DFT results

| Compound | Symmetry | Case | measured | Theory | Remark | Result |
|---|---|---|---|---|---|---|
| Cu$_{2}$HgPbS$_{3}$Se | No. 8 | - | - | DFT (PBEsol) | - | calculated band-gap energy 0.00 eV |
| Sc$_{4}$Ag$_{2}$InAl | No. 166 | (10$\bar{1}$0) face, 4.2-Å-thick slab | - | r2SCAN meta-GGA | - | near-Fermi-level density of states (DOS, window half-width ≈ 0.2 eV) 1.156 states/eV per atom |
| Zn25Cd2 | C2/m | close pair | - | HSE06 hybrid DFT | doubtful: it includes the strain energy of another functional's geometry | pair interaction energy (negative = attractive) 0.031 eV |
| SrPdAl$_{3}$ | No. 107 | (100) face, 8.7-Å-thick slab | - | DFT (PBEsol) | doubtful | near-Fermi-level density of states (DOS, window half-width ≈ 0.2 eV) 0.487 states/eV per atom |
| CaPb2Br6 | C2/m | sheet, 2 layers | - | MS1 | - | conduction-band effective mass 0.58 m0 |
| Y$_{4}$PdCu$_{2}$Zn | No. 166 | - | - | r2SCAN meta-GGA | - | heat of formation -0.45 eV per atom |
| Mg$_{2}$Pt$_{5}$AsP | No. 99 | - | - | PET-OMat-S (machine-learned potential) | - | volume per atom 16.5 Å³ per atom |
| InGaP2 | P3m1 | - | - | DFT (PBEsol) | - | heat of formation -0.26 eV per atom |
| Cu$_{3}$AgGe$_{2}$S$_{6}$ | No. 1 | - | - | PET-OMAD-S (machine-learned potential) | - | heat of formation -0.33 eV per atom |
| Ag$_{3}$Cu$_{4}$ | No. 107 | zinc replacing copper (site 2 of 4), x_Zn = 12.5% | - | mBEEF | - | near-Fermi-level density of states (DOS, window half-width ≈ 0.4 eV) 0.286 states/eV per atom |
| NiSn | No. 191 | - | NiSn (P63/mmc): volume 18.18 Å³/atom (diffraction) | SevenNet-0 (machine-learned potential) | - | volume per atom 17.6 Å³ per atom |
| ZrCoGa$_{2}$ | No. 63 | (010) face, 9.4-Å-thick slab | - | r2SCAN+rVV10 | - | WF 3.68 eV |
| Mg$_{2}$Cd$_{2}$S$_{3}$Se | No. 8 | (010) face, 8.2-Å-thick slab | - | HSE06 hybrid DFT | - | E$_{surf}$ 0.42 J/m² |
| AgNCO | No. 148 | neutral carbon-site vacancy, 24-atom supercell, elemental reference states | - | HSE06 hybrid DFT | - | defect formation enthalpy ΔH$_{f}$ 0.33 eV |
| WSnS$_{4}$ | No. 164 | neutral sulfur-on-tungsten antisite defect, 48-atom supercell, elemental reference states | - | r2SCAN+rVV10 | - | defect formation enthalpy ΔH$_{f}$ 5.66 eV |
| orthorhombic Y2IrNiAl | Imm2 | - | - | SevenNet-l3i5 (machine-learned potential) | - | G$_{Hill}$ 27.13 GPa; Young's modulus (Voigt–Reuss–Hill average) 74.66 GPa; VRH Poisson's ratio 0.376 |
| Ni$_{3}$Te$_{2}$Se$_{4}$ | No. 12 | - | - | r2SCAN meta-GGA | - | near-Fermi-level density of states (DOS, window half-width ≈ 0.2 eV) 0.548 states/eV per atom |
| LuScO$_{3}$ | No. 62 | (100) face, 8.4-Å-thick slab | - | HSE12 | - | calculated band-gap energy 4.88 eV |
| InGa5PAs5 | P1 | - | - | r2SCAN meta-GGA | - | volume per atom 23.2 Å³ per atom |
| PdAg$_{4}$Sn | No. 12 | (010) face, 8.5-Å-thick slab | - | r2SCAN meta-GGA | - | avg. NN distance r$_{NN}$ 2.791 angstrom; separation of the film's two opposite outermost atomic planes 6.974 angstrom; minimum atomic pair distance r$_{min}$ 2.779 angstrom |
| La$_{5}$Ga$_{2}$Sn | No. 140 | - | - | SG4 | - | near-Fermi-level density of states (DOS, window half-width ≈ 0.4 eV) 1.192 states/eV per atom |
| ordered NiSe$_{1.5}$S$_{0.5}$ | No. 12 | free-standing 2D crystal, layer number N = 1 | - | HSE06+D3(BJ) | - | calculated smallest direct gap 0.556 eV |
| BaPd$_{6}$Sb$_{4}$ | No. 187 | neutral antimony-on-palladium antisite defect (6-fold site), 33-atom supercell, elemental reference states | - | DFT (PBEsol) | - | defect formation enthalpy ΔH$_{f}$ 1.42 eV |
| PdIn$_{2}$ | No. 140 | neutral indium-site vacancy, cell size N$_{atoms}$ = 24 | - | optB88-vdW | - | near-Fermi-level density of states (DOS, window half-width ≈ 0.4 eV) 0.402 states/eV per atom |
| chalcopyrite AgAlS$_{2}$ | - | nickel replacing silver, site fraction 1/8 | undoped AgAlS2 (I-42d): band gap 3.13 eV (single crystal, room-temperature gap) | DFT (PBEsol) | doubtful | calculated largest energy gap near the Fermi level 0.717 eV |
| TiSn2S2Se4 | P-3m1 | I substituting for Se (next to 3 Ti), 1 in 16 | - | TASK | doubtful | total spin moment m$_{s}$ of the cell 1 μB |
| MgCd$_{2}$HgTe$_{4}$ | No. 121 | - | - | HSE06 hybrid DFT | - | calculated largest energy gap near the Fermi level 1.495 eV; calculated occupied-unoccupied gap 1.495 eV |
| BaRuP | No. 129 | - | - | DFT (PBEsol) | - | elastic constant C$_{33}$ 32.23 GPa; elastic constant C$_{44}$ 5.19 GPa; VRH Poisson's ratio 0.256 |
| Sc$_{5}$Hf$_{3}$N$_{8}$ | No. 166 | chlorine replacing nitrogen (next to 2 Hf and 4 Sc), site fraction 1/16 | - | HSE06 hybrid DFT | - | near-Fermi-level density of states (DOS, window half-width ≈ 0.4 eV) 0.199 states/eV per atom |
| TiNbWAl | P4mm | - | - | rev-vdW-DF2 | doubtful: it includes the strain energy of another functional's geometry | heat of formation -0.22 eV per atom |
| SnGeSi2O8 | P2 | neutral O vacancy (site 1 of 4), 24-atom cell, from the pure elements | - | HSE06 hybrid DFT | - | defect formation enthalpy ΔH$_{f}$ 4.79 eV |
| Ta$_{4}$W$_{3}$ | No. 8 | (010) face, 6.4-Å-thick slab | - | r2SCAN meta-GGA | - | near-Fermi-level density of states (DOS, window half-width ≈ 0.2 eV) 1.010 states/eV per atom |